Within AM05, intermetallic Zr₂CuPdAl₂ [C2/m] (remark: doubtful: a missing or small moment may come from starting with too little spin, or none) is found to have a DOS within ~0.4 eV of EF of 0.992 states/eV per atom and a max. atomic spin moment ms of 0.000 μB.

intermetallic SrNiMnZn [R3m] was studied in SCAN+rVV10, where its V/N equals 21.0 Å3/atom.

Within r2SCAN, Ta₂SiGe [Cmmm] is found to have an enthalpy of formation of -0.14 eV/atom.

Within WC, barium hexafluoronickelate(IV) (BaNiF₆) [R3̄m] (under uniaxial strain of +2% in the [11̄00] direction) is found to have a V/N of 13.6 Å3/atom.

Within r2SCAN+rVV10, Sc3BiSeTe5 [Cm] is found to have a lowest zone-center optical phonon frequency (negative if imaginary) of 45.04 cm^-1.

Within PET-OMat-S (machine-learned potential), CdIn₂GeN₄ [I4̄2m] is found to have a Voigt–Reuss–Hill shear modulus of 54.11 GPa, an aggregate Young's modulus Y (VRH) of 142.3 GPa, an elastic tensor component C11 of 181.9 GPa, an elastic tensor component C12 of 98.05 GPa, an elastic tensor component C13 of 111.2 GPa and an elastic tensor component C33 of 152.2 GPa.

Sc₂O (scandium oxide) [P3̄m1] was studied in r2SCAN, where its V/N equals 15.6 Å3/atom.

argutite (germanium dioxide) (+2% axial strain along [001] at fixed cross-section) was studied in QSGW, where its calculated smallest valence-to-conduction band gap at the same k-point equals 4.806 eV. In the lab, unstrained GeO2 (rutile, P42/mnm) shows a band gap of 4.6 eV (single crystal, spectroscopic ellipsometry).

PdMnO₂ (palladium manganese oxide) [R3̄m] was studied in HSE06, where its magnetic moment equals 1.00 Bohr magnetons per atom.

intermetallic Ti₂MnIn [Cmmm] was studied in r2SCAN, where its V/N equals 15.9 Å3/atom.

4H-silicon carbide [P6₃mc] (+3% [0001]/[11̄00] shear strain) was studied in HSE06, where its calculated band-gap energy equals 2.99 eV. Experimentally, unstrained SiC (4H, P63mc) has a band gap of 3.26 eV (300 K).

In₄AlP₅ (indium aluminum phosphide) [Imm2] was studied in SCAN (remark: doubtful: it includes the strain energy of another functional's geometry), where its enthalpy of formation equals -0.43 eV/atom.

chalcopyrite copper aluminum disulfide [I4̄2d] was studied in r2SCAN (remark: without LO-TO splitting), where its highest Γ-point phonon frequency equals 442 cm^-1. In experiments on it, the highest zone-centre phonon is 446 cm⁻¹ (single crystal, 300 K, Raman scattering).

copper(I) sulfide (Cu₂S) [C2/m] was studied in rVV10 (remark: doubtful), where its lattice parameter c equals 6.636 Å.

intermetallic Hf₂AgCu [P4mm] was studied in r2SCAN+SOC, where its DOS within ~0.2 eV of EF equals 0.531 states/eV per atom and its Fermi-surface average of vF equals 4.621 10⁵ m/s.

Within optB88-vdW, Cs₂SrCdCl₆ (cesium strontium cadmium chloride) [Fm3̄m] is found to have a calculated smallest valence-to-conduction band gap at the same k-point of 4.034 eV.